ordered Ge$_{0.25}$Si$_{0.75}$O$_2$ [Cmmm, #65], gallium replacing silicon (Ga$_\text{Si}$) (site 1 of 2), on 1 of 6 sublattice sites by PBE → lattice parameter a 6.148 Å, unit-cell parameter b 6.125 Å, cell parameter along the c axis 5.580 Å, average distance from the impurity site to the 6 nearest atoms 1.948 Å, relative change in volume per atom 3.637 %
YScIn2N4 [Pmmm], Hf substituting for Y, 1 in 4 by PBEsol → lattice parameter a 3.278 Å, unit-cell parameter b 4.703 Å, cell parameter along the c axis 6.548 Å, average distance from the impurity site to the 6 nearest atoms 2.253 Å, relative change in volume per atom -0.790 %
1T-zirconium ditelluride [P$\bar{3}$m1, #164], antimony replacing tellurium (Sb$_\text{Te}$), on 1 of 18 sublattice sites by r2SCAN+D3(BJ) → lattice parameter a 3.979 Å, cell parameter along the c axis 6.658 Å, average distance from the impurity site to the 3 nearest atoms 2.886 Å, relative change in volume per atom -1.200 %
copper disulfide [Pa$\bar{3}$, #205], tellurium replacing sulfur (Te$_\text{S}$), x_Te = 6.25% by PBE → lattice parameter a 5.885 Å, mean distance between the dopant and the closest atom 2.371 Å, relative change in volume per atom 3.295 %
ordered Zr$_{0.5}$Ti$_{0.5}$O$_2$ [C2/m, #12] by PBEsol → lattice parameter a 10.90 Å, unit-cell parameter b 3.919 Å, cell parameter along the c axis 7.712 Å, crystallographic density D$_x$ 4.372 g/cc, mean nearest-neighbour (NN) spacing 1.949 Å, β angle of the conventional unit cell 110.6 deg; vs measured: Zr0.5Ti0.5O2 (orthorhombic, Pbcn): density = 5.15 g/cm³ (theoretical density from unit cell)
W4Se5Te3 [P3m1], P substituting for Se (site 2 of 5), 20% P by PBE+D3(BJ) → lattice parameter a 3.358 Å, cell parameter along the c axis 25.94 Å, average distance from the impurity site to the 3 nearest atoms 2.396 Å, relative change in volume per atom -1.401 %
CuS$_3$Ta [Pnma, #62] by r2SCAN → lattice parameter a 9.552 Å, unit-cell parameter b 3.514 Å, cell parameter along the c axis 11.89 Å; vs measured: a = 9.49, b = 3.53, c = 11.82 Å (diffraction, on the paper's own axes)
ordered Al$_{1.5}$Ga$_{0.5}$O$_3$ [Cm, #8] by PBE → lattice parameter a 12.10 Å, unit-cell parameter b 2.982 Å, cell parameter along the c axis 5.720 Å
GaAlSb2 [P3m1], Si substituting for Sb (site 5 of 6), 1 in 18 by PBEsol → lattice parameter a 4.300 Å, cell parameter along the c axis 21.36 Å, average distance from the impurity site to the 4 nearest atoms 2.427 Å, relative change in volume per atom -1.530 %
calcite-type scandium borate [R$\bar{3}$c, #167], nitrogen replacing oxygen (N$_\text{O}$), x_N = 16.7% by PBE → lattice parameter a 4.811 Å, cell parameter along the c axis 15.62 Å, mean distance between the dopant and the closest atom 1.445 Å, relative change in volume per atom 2.375 %
beta-Sn3N4 [P63/m] by PBEsol → lattice parameter a 8.832 Å, cell parameter along the c axis 3.436 Å, crystallographic density D$_x$ 5.897 g/cc, mean nearest-neighbour (NN) spacing 2.030 Å, minimum interatomic distance 2.025 Å; vs measured: Sn3N4 (γ, spinel, Fd-3m): density = 7.42 g/cm³
MgO$_3$Zn$_2$ [P31m, #157] by PBEsol → lattice parameter a 5.632 Å, cell parameter along the c axis 5.178 Å
As$_2$Ga$_7$P$_5$ [Cm, #8], silicon replacing phosphorus (Si$_\text{P}$) (site 5 of 5), on 1 of 15 sublattice sites by PBE → lattice parameter a 6.835 Å, unit-cell parameter b 3.945 Å, cell parameter along the c axis 22.66 Å, average distance from the impurity site to the 4 nearest atoms 2.400 Å, relative change in volume per atom 0.363 %
titanium monosilicide [Cmmm, #65] by PBEsol → lattice parameter a 3.612 Å, unit-cell parameter b 4.141 Å, cell parameter along the c axis 3.791 Å, crystallographic density D$_x$ 4.449 g/cc, mean nearest-neighbour (NN) spacing 2.618 Å, minimum interatomic distance 2.618 Å; vs measured: TiSi (Pnma): density = 4.32 g/cm³ (X-ray)
lithium fluoride [Fm$\bar{3}$m, #225] by PBE → lattice parameter a 4.060 Å; vs measured: a = 4.02 Å (sodium chloride structure, 298 K)
Ga$_2$LiPd [Fm$\bar{3}$m, #225] by PBEsol → lattice parameter a 6.096 Å; vs measured: a = 6.055 Å (diffraction)